DFT results

## triple perovskite Ba3CoNb2O9
r²SCAN results
DOS spin polarization near EF: -100 %
maximum spin magnetic moment on a single atom: 2.692 Bohr magnetons
measured: ordered moment 1.02 μB (for Co, 0.244 K, neutron powder diffraction)

## intermetallic HgSnBi2 (space group Fm-3m)
HSE results
remark: doubtful: it includes the strain energy of another functional's geometry
formation energy: 0.13 eV atom⁻¹

## MgS (magnesium sulfide) (space group P63mc), initial symmetry P63mc
GGA-PBEsol results
formation energy: -1.41 eV atom⁻¹
measured: MgS (Fm-3m): formation enthalpy -346 kJ/mol (298.15 K)

## K2Au2TiSe4 (potassium gold titanium selenide) (space group C222), in the K2Ag2TiSe4 lattice
B3PW91 results
theoretical direct band gap: 2.581 eV
optical transition energy (median): 5.692 eV

## K2NaP (potassium sodium phosphide) (space group P63/mmc)
GGA-PBEsol results
formation energy: -0.29 eV atom⁻¹

## B2Al4As5P (space group P3m1)
GW (G0W0@HSE06) results
theoretical VBM–CBM gap: 1.40 eV

## CaBi2TiO6 (calcium bismuth titanium oxide) (space group P-6m2)
r²SCAN results
remark: doubtful
mh* (harmonic average over directions): 4.540 m_0

## intermetallic Ni5InCu4Bi2 (space group Cm)
MACE-MPA-0 (machine-learned potential) results
remark: without LO-TO splitting
highest optical phonon frequency at Γ: 195 cm⁻¹